Simulation summary

We ran r2SCAN on BaCaTiSe4 in #125 and found that its theoretical smallest direct gap is 2.194 eV. We ran HSE06+D3 on O1-nickel dioxide (uniaxial strain ε = +1.6% along [1-100]) and found that its theoretical smallest direct gap is 2.744 eV, its energy relative to the unstrained cell is 2.888 meV/atom and its uniaxial stress, positive in tension is 5.836 GPa. We ran GW (G0W0@LDA) on rock-salt magnesium selenide in #225 ((001)-plane biaxial strain: -2%) and found that its theoretical smallest direct gap is 3.661 eV. Experimentally, unstrained MgSe (zinc blende, F-43m) has a band gap of 4.05 eV (300 K). We ran DD-r²SCANH on Cs4Li4Te3S in #107 and found that its theoretical smallest direct gap is 3.960 eV. We ran r2SCAN on Ca2CdO3 in #71 and found that its theoretical smallest direct gap is 1.505 eV. We ran HSE06 on yttrium orthovanadate (YVO4) in #141 (+3% shear deformation between [001] and [100]) and found that its theoretical smallest direct gap is 4.581 eV, its energy relative to the unstrained cell is 1.866 meV/atom and its shear stress is 1.504 GPa. Experimentally, unstrained YVO4 (I41/amd) has a band gap of 3.8 eV. When Co2NiSi3P6 in #5 ((010)-plane biaxial strain: +1.2%) is calculated with HSE06 (remark: doubtful), the theoretical smallest direct gap is 0.508 eV. We ran LDA on HfPtS2Se2 in #8 (remark: doubtful: the cells may differ in a second way, such as a distortion that only some of them made, so their differences needn't come from the stated change) and found that its theoretical smallest direct gap is 0.928 eV. When Ge4MgSSe4 in #160 is calculated with HSE06, the theoretical smallest direct gap is 1.620 eV. When scheelite zirconium germanate ((001)-plane biaxial strain: +0.75%) is calculated with DSH, the theoretical smallest direct gap is 7.066 eV. When sodium sulphate (Na2SO4) in #121 is calculated with GLLB-SC, the theoretical smallest direct gap is 10.18 eV. We ran HISS on SbSO in #139 (uniaxial strain ε = +1% along [110]) (remark: doubtful) and found that its theoretical smallest direct gap is 1.660 eV. When MgZnIn4O8 in #216 (uniaxial strain ε = -0.75% along [111]) is calculated with r²SCANh+SOC, the theoretical smallest direct gap is 3.081 eV. We ran DD-RSH-CAM on tetragonal barium molybdate and found that its theoretical smallest direct gap is 7.428 eV. When it is measured, the band gap is 4.43 eV (Urbach fit of absorption edge). We ran r2SCAN on hexagonal zinc sulphide (at a pressure of 6 GPa) and found that its theoretical smallest direct gap is 3.099 eV. As measured, ZnS (2H, P63mc) at ambient pressure has a band gap of 3.91 eV (2 K, gap at Gamma). When SnPtS4 in #74 is calculated with evGW0@r²SCAN, the theoretical smallest direct gap is 2.061 eV.